orthorhombic SO$_{2}$ (Aea2)
functional: rev-vdW-DF2
directional harmonic mean hole mass ⟨1/m$_{h}$*⟩⁻¹: 1.960 m_e
G$_{VRH}$: 5.46 GPa
isotropic Young's modulus in the Voigt–Reuss–Hill (VRH) scheme: 13.89 GPa
VRH Poisson's ratio: 0.272

monoclinic PtAuS$_{2}$ (P2/m)
functional: DFT-LDA
density of states within about 0.2 eV of the Fermi energy: 0.219 states/eV per atom

tetragonal Au$_{5}$Cu$_{3}$ (P4/mmm)
functional: DFT (r2SCAN)
density of states within about 0.2 eV of the Fermi energy: 0.263 states/eV per atom

tetragonal Mn$_{3}$Pb (P4mm)
functional: DFT (r2SCAN)
magnetic moment: 0.00 μB/atom

tetragonal W$_{2}$IrPtNi$_{2}$ (P4mm), at the lattice parameters of W$_{2}$CoPtNi$_{2}$
functional: DFT (r2SCAN)
remark: doubtful
density of states within about 0.2 eV of the Fermi energy: 0.911 states/eV per atom

Sc2HfO (P63/mmc)
functional: HSEsol
theoretical bandgap: 0.00 eV

AlGa3TeSeS2 (P1), ordered P1 structure with 0% unlike-atom pairs
functional: BEEF-vdW
remark: doubtful: it includes the strain energy of another functional's geometry
E − E(Cm ordering): 29.04 meV/atom

trigonal Ti$_{4}$W$_{5}$ (P$\bar{3}$m1)
functional: LDA (VWN)
density of states within about 0.2 eV of the Fermi energy: 1.276 states/eV per atom

HfMnPd6 (P4/mmm)
functional: PET-OMat-S (machine-learned potential)
G$_{VRH}$: 66.58 GPa
isotropic Young's modulus in the Voigt–Reuss–Hill (VRH) scheme: 173.9 GPa
c$_{11}$: 207.6 GPa
c$_{12}$: 124.0 GPa
c$_{13}$: 121.9 GPa
c$_{33}$: 197.7 GPa

monoclinic CoGe$_{2}$ (C2/m)
functional: PET-OMat-S (machine-learned potential)
B$_{0}$: 120 GPa

KSb (P21/c)
functional: revTPSS
effective mass of electrons: 0.42 m_e

TlAt (Fm-3m)
functional: LAK
directional harmonic mean hole mass ⟨1/m$_{h}$*⟩⁻¹: 0.420 m_e

trigonal BaIrPtO$_{6}$ (P312), -0.5% (0001) biaxial strain
functional: OFR2
magnetic moment: 0.31 μB/atom

orthorhombic LiCN (Pmmn)
functional: DFT (PBEsol)
remark: doubtful
VRH Poisson's ratio: 0.255
speed of sound (shear waves, polycrystal): 3.490 km s⁻¹

tetragonal BaZrN$_{2}$ (P4/nmm), +3% uniaxial deformation along [001]
functional: hybrid DFT (HSE06)
cell volume per atom: 18.3 A^3/atom

PbLa2Se3 (P-3m1)
functional: DFT (r2SCAN)
theoretical bandgap: 0.00 eV

rhombohedral CaCu$_{4}$In$_{2}$Sn (R$\bar{3}$m)
functional: DFT (PBEsol)
mass per unit volume: 7.053 g/cm^3
mean nearest-neighbour distance: 2.646 angstrom
a: 4.386 angstrom
c-axis lattice parameter: 27.25 angstrom
mean first-shell distance at the Cu site: 3.040 angstrom

monoclinic ZrMnO$_{4}$ (P2$_{1}$/c)
functional: DFT (PBEsol)
magnetic moment: 0.00 μB/atom

cubic Ag$_{3}$TlTiS$_{4}$ (P$\bar{4}$3m)
functional: hybrid DFT (HSE06)
cell volume per atom: 26.4 A^3/atom

hexagonal NbS (P$\bar{6}$m2), -2% (10$\bar{1}$0) biaxial strain
functional: DFT (PBEsol)
cell volume per atom: 14.8 A^3/atom
experiment: unstrained NbS (P-6m2): volume 15.55 Å³/atom (diffraction)

tetragonal InCuFe$_{2}$Te$_{4}$ (I$\bar{4}$2m)
functional: DFT (PBEsol)
mass per unit volume: 6.111 g/cm^3
mean nearest-neighbour distance: 2.574 angstrom
a: 6.044 angstrom
c-axis lattice parameter: 11.91 angstrom
average nearest-neighbor distance at the 4-coordinate Te site: 2.611 angstrom

monoclinic Ta$_{9}$Ir (C2/m), -2% uniaxial deformation along [010]
functional: DFT (r2SCAN)
d$_{max}$ from Ta to its first coordination shell: 3.329 angstrom
mean lateral strain ε$_{lat}$: 0.761 %

Mg2AuCu3 (R-3m)
functional: EAM (force field)
remark: doubtful: it relaxed to a cell whose proportions differ from the given one's by over 8%
cell volume per atom: 16.1 A^3/atom

monoclinic In$_{3}$Al$_{2}$GaN$_{5}$As (Cm)
functional: hybrid DFT (HSE06)
density of states within about 0.4 eV of the Fermi energy: 0.051 states/eV per atom

tetragonal CdCuO$_{2}$ (I$\bar{4}$2d)
functional: DFT (r2SCAN)
magnetic moment: 0.25 μB/atom

monoclinic Mo$_{17}$O$_{47}$ (P2/m)
functional: DFT (r2SCAN)
density of states within about 0.4 eV of the Fermi energy: 0.212 states/eV per atom

trigonal Ag$_{2}$CoAl$_{3}$ (P3m1)
functional: WC
spin polarization near E$_{F}$: -37.08 %
largest atomic spin magnetic moment: 0.982 μ_B

rhombohedral LiCa$_{2}$AgCl$_{6}$ (R3)
functional: LAK
remark: doubtful
directional harmonic mean hole mass ⟨1/m$_{h}$*⟩⁻¹: 4.035 m_e

trigonal Al$_{6}$N$_{4}$PAs (P3m1)
functional: optB88-vdW
density of states within about 0.4 eV of the Fermi energy: 0.097 states/eV per atom

trigonal CoAgSn$_{2}$ (P$\bar{3}$m1), at the lattice parameters of CoCuSn$_{2}$
functional: DFT-LDA
density of states within about 0.2 eV of the Fermi energy: 0.556 states/eV per atom
average band velocity magnitude at E$_{F}$: 6.250 10⁵ m/s

monoclinic MgPb$_{2}$I$_{6}$ (C2/m)
functional: PET-OMat-S (machine-learned potential)
remark: doubtful: it includes the strain energy of another functional's geometry
E$_{form}$: -0.91 eV atom⁻¹

orthorhombic La$_{2}$BiTe (Cmme), +1.5% (001) biaxial strain
functional: optB88-vdW
density of states within about 0.4 eV of the Fermi energy: 0.585 states/eV per atom